| crystal | space group | case | theory | remark | result | experiment |
|---|---|---|---|---|---|---|
| tetragonal Cu2CaGe2 | I4/mmm, #139 | - | DFT (PBE) | - | calculated band gap 0.00 eV | - |
| monoclinic Co3Ru | C2/m, #12 | - | r2SCAN meta-GGA | doubtful: it includes the strain energy of another functional's geometry | energy of formation 0.12 eV per atom | - |
| tetragonal Ge2SSe | P4/mmm, #123 | - | DFT (PBEsol) | - | volume 20.3 Å³ per atom | - |
| hexagonal In4O4SeS | P-6m2, #187 | - | AM05 | - | energy of formation -1.20 eV per atom | - |
| L12 Cu3Au | Pm-3m, #221 | - | r2SCAN+SOC | doubtful | density of states at the Fermi level 0.296 states/eV per atom; mean Fermi velocity 8.076 10⁵ m/s | - |
| orthorhombic Tl6SiGeF14 | Cmmm, #65 | at 6 GPa | DFT (PBEsol) | - | volume 14.8 Å³ per atom | - |
| hexagonal MoLa2N2O2 | P-6m2, #187 | - | LAK | doubtful: it includes the strain energy of another functional's geometry | energy of formation -1.92 eV per atom | - |
| orthorhombic ZnSb | - | +2% uniaxial strain along [100] | r2SCAN meta-GGA | - | energy relative to the unstrained cell 2.371 meV/atom; uniaxial stress, positive in tension 1.516 GPa | - |
| SnSSe | - | two-dimensional structure | PBE0@PBE | - | calculated smallest direct gap 1.925 eV | - |
| TiPtSi2 | P21/m | +2.25% biaxial strain in the (001) plane, other dimensions held | PET-MAD-S 1.6 (machine-learned potential) | doubtful: it relaxed to a cell whose proportions differ from the given one's by over 8% | energy relative to the unstrained cell 10.17 meV/atom; mean in-plane stress, positive in tension 4.274 GPa | - |
| NiO | R-3m | -1% uniaxial strain along [11-20] | PET-OMat-S (machine-learned potential) | - | energy relative to the unstrained cell 0.677 meV/atom; uniaxial stress, positive in tension -2.265 GPa | - |
| monoclinic MnMgO2 | Cm, #8 | - | DFT (PBE) | not the ground state; doubtful: the gap is so narrow that the bands may be inverted | mean electron mass 0.24 electron masses | - |
| Heusler Pd2MnGe | - | - | WC | - | density of states within about 0.2 eV of the Fermi level 0.503 states/eV per atom; mean Fermi velocity 5.568 10⁵ m/s; spin polarisation near the Fermi level -10.40 %; largest spin moment on one atom 3.785 μB | - |
| orthorhombic Ru2CaSrO6 | Imm2, #44 | +0.75% uniaxial strain along [100] | r2SCAN meta-GGA | - | lattice constant a 5.538 Å; lattice constant b 7.733 Å; lattice constant c 5.555 Å; density 5.944 g/cm³; mean distance to the nearest neighbour 2.065 Å; shortest distance from Ru to its first shell of neighbours 1.973 Å | - |
| rhombohedral Bi2S3 | R-3m, #166 | +2% uniaxial strain along [11-20] | CHGNet 0.3.0+D3(BJ) (machine-learned potential) | - | energy relative to the unstrained cell 0.182 meV/atom; uniaxial stress, positive in tension 0.123 GPa | - |
| tetragonal PbBi2La | P4/mmm, #123 | - | WC | - | volume 30.0 Å³ per atom | - |
| WZrS3Se | P3m1 | - | PET-OMAD-S (machine-learned potential) | doubtful: it includes the strain energy of another functional's geometry | energy of formation -0.96 eV per atom | - |
| tetragonal FeLaSi | P4/nmm, #129 | -1% uniaxial strain along [110] | DFT (PBEsol) | - | lattice constant a 4.027 Å; lattice constant c 7.058 Å; density 6.466 g/cm³; mean distance to the nearest neighbour 2.526 Å; shortest distance from La to its first shell of neighbours 2.988 Å; longest distance from La to its first shell of neighbours 3.311 Å | unstrained FeLaSi (tetragonal layered 111-type, P4/nmm): a = 4.11, c = 7.16 Å (powder X-ray diffraction) |
| monoclinic AlGaN2 | Cm, #8 | - | DFT (PBEsol) | - | shortest distance from N to its first shell of neighbours 1.886 Å; longest distance from N to its first shell of neighbours 1.961 Å | - |
| trigonal Al3Ga5Se6S2 | P3m1, #156 | +1% biaxial strain in the (0001) plane | SevenNet-0+D3(BJ) (machine-learned potential) | - | volume 24.4 Å³ per atom | - |
| monoclinic In2B2PSbAs2 | C2, #5 | - | DFT (PBE) | - | volume 20.8 Å³ per atom | - |
| tetragonal MoTaN | P4/nmm, #129 | -1.5% biaxial strain in the (110) plane | r2SCAN meta-GGA | - | volume 12.1 Å³ per atom | unstrained MoTaN (P4/nmm): volume 12.34 Å³/atom (diffraction) |
| B20 RuGe | P2_13, #198 | +1.5% biaxial strain in the (001) plane, other dimensions held | DFT (PBEsol) | - | mean distance to the nearest neighbour 2.458 Å; shortest distance from Ge to its first shell of neighbours 2.458 Å; longest distance from Ge to its first shell of neighbours 3.051 Å | - |
| CrF2 | P21/c | -1.2% biaxial strain in the (100) plane | PBE+D3(BJ) | - | lattice constant a 3.624 Å; lattice constant b 4.615 Å; lattice constant c 5.446 Å; density 3.787 g/cm³; mean distance to the nearest neighbour 1.974 Å; shortest distance from F to its first shell of neighbours 1.974 Å | CrF2 (P21/c): a = 3.505 Å (diffraction cell quoted from ICSD 31827, on the paper's own axes); unstrained CrF2 (monoclinic, P21/c): density 3.79 g/cm³ |